First-principles data

According to WC, the (110) Pb$_{2}$SSe surface (P4/mmm, no. 123) (12.0 Å thick film) has a theoretical band-gap energy of 0.92 eV. In the lab, bulk PbS0.5Se0.5 (alloy, Fm-3m) shows a band gap of 0.33 eV (300 K).
According to r2SCAN+D3(BJ), a two-dimensional crystal of bismuth tellurium iodide (P6$_{3}$mc, no. 186) (2-layer) has a theoretical band-gap energy of 1.45 eV. Experimentally, bulk BiTeI (P3m1) has an optical gap of 0.45 eV (295 K, indirect edge, includes energy of participating phonon, absorption edge).
According to HSE06 hybrid DFT, the (11$\bar{2}$0) In$_{3}$Ga$_{2}$P$_{2}$As$_{3}$ surface (R3m, no. 160) (6.2 Å thick film) has a theoretical band-gap energy of 1.04 eV.
At the DFT (PBEsol) level, TlTiPSe$_{5}$ (C2/m, no. 12) shows a theoretical band-gap energy of 0.86 eV.
At the DFT (PBEsol) level, Ta2NbC3 (R32) shows a theoretical band-gap energy of 0.00 eV.
At the DFT (PBEsol) level, the (100) Sn$_{2}$SiGe$_{3}$ surface (Imm2, no. 44) (6.3-Å-thick slab passivated with hydrogen) shows a theoretical band-gap energy of 0.72 eV.
According to DFT (PBE), the (10-11) surface of mitrofanovite Pt3Te4 (R-3m) (3.5 Å film) has a theoretical band-gap energy of 0.00 eV. When bulk Pt3Te4 (trigonal layered mitrofanovite, R-3m) is measured, the band gap is 0 eV (metallic, no gap).
At the HSEsol level, Sn$_{2}$SeTe (R$\bar{3}$m, no. 166) (remark: doubtful: the step to a band edge, which was taken from another method's bands, may not hold here) shows a theoretical band-gap energy of 0.00 eV.